Formula	Space group	Theory	Remark	Volume [Å³/atom]	measured
CsCl-type AlSc	-	PBE+D3	-	18.5	-
α-beryllium bromide	-	BLYP	it relaxed far from the starting structure	92.5	volume 26.77 Å³/atom (diffraction)
phenacite-type germanium nitride	-	MS2	-	12.4	-
lead metasilicate (PbSiO3)	P2/c	B3LYP	-	15.9	volume 14.93 Å³/atom (diffraction)
C14 Laves phase NbFe2	P63/mmc	optB88-vdW	-	12.8	-
strontium hydroxide (Sr(OH)2)	Pnma	MACE-MPA-0 (a learned potential that was trained on PBE), at its own relaxed structure and not DFT's	-	12.3	-
phenacite (beryllium silicate)	-	vdW-DF3-opt2	-	8.9	volume 8.82 Å³/atom (diffraction)
zinc-blende gallium antimonide	-	vdW-DF-cx	-	28.8	-